{"compound": "1T-NbTe2", "method": "DFT-LDA", "N(E) within ~0.2 eV of EF [states/eV per atom]": 0.640, "average Fermi velocity [10⁵ m/s]": 4.641}
{"compound": "Ni2Co3Pd", "space_group": "#187", "system": "-1.5% biaxial strain parallel to (11-20)", "method": "DFT (PBEsol)", "remark": "without LO-TO splitting", "maximum zone-center phonon frequency (no LO-TO splitting) [cm-1]": 322}
{"compound": "LaCoAl5", "space_group": "#123", "method": "DFT (PBEsol)", "volume per atom [Å³ per atom]": 18.2}
{"compound": "CdZn4Se4Te", "space_group": "Imm2", "method": "PBE0", "computed band gap [eV]": 2.21}
{"compound": "CdS", "space_group": "#160", "method": "PET-OMat-S+D3(BJ) (machine-learned potential)", "volume per atom [Å³ per atom]": 25.2, "measured": "CdS (F-43m): volume 24.81 Å³/atom (diffraction)"}
{"compound": "Nb2Pt", "space_group": "#140", "system": "+1.6% biaxial strain parallel to (001)", "method": "MS-PBEl", "N(E) within ~0.2 eV of EF [states/eV per atom]": 0.843, "strain energy [meV per atom]": 11.99, "average in-plane stress (tensile positive) [GPa]": 6.990}
{"compound": "Cd3HgS2Te2", "space_group": "#156", "system": "+2% axial strain in the [0001] direction", "method": "DFT (PBEsol)", "volume per atom [Å³ per atom]": 29.6}
{"compound": "V2ZnCu", "space_group": "#99", "method": "rev-vdW-DF2", "volume per atom [Å³ per atom]": 13.3}
{"compound": "Mg2Si2AsP3", "space_group": "#5", "method": "PET-OMAD-S (machine-learned potential)", "volume per atom [Å³ per atom]": 21.3}
{"compound": "InPO4", "space_group": "I41/amd", "method": "vdW-DF", "E_f [eV per atom]": -1.89}
{"compound": "GeSi5N8", "space_group": "#216", "system": "+1.6% axial strain in the [111] direction", "method": "GFN1-xTB (tight binding)", "volume per atom [Å³ per atom]": 9.3}
{"compound": "Ta3Nb4", "space_group": "#139", "method": "r2SCAN+SOC", "N(E) within ~0.2 eV of EF [states/eV per atom]": 1.424}
{"compound": "TiSnS3Se", "space_group": "C2/m", "method": "DFT (r2SCAN)", "density ρ [g/cm^3]": 4.166, "mean NN distance [Å]": 2.495, "lattice parameter a [Å]": 12.67, "unit cell dimension b [Å]": 7.093, "c-axis length [Å]": 7.373, "∠(a, c) of the conventional cell [deg]": 124.7}
{"compound": "thortveitite-type Sc2Si2O7", "system": "+1.5% biaxial strain parallel to (100)", "method": "DFT (r2SCAN)", "computed band gap [eV]": 4.84}
{"compound": "Rb2VI3F", "space_group": "Immm", "method": "hybrid DFT (HSE06)", "volume per atom [Å³ per atom]": 34.6}
{"compound": "CuGaSSe", "space_group": "#24", "method": "DFT (PBEsol)", "remark": "without LO-TO splitting", "maximum zone-center phonon frequency (no LO-TO splitting) [cm-1]": 328}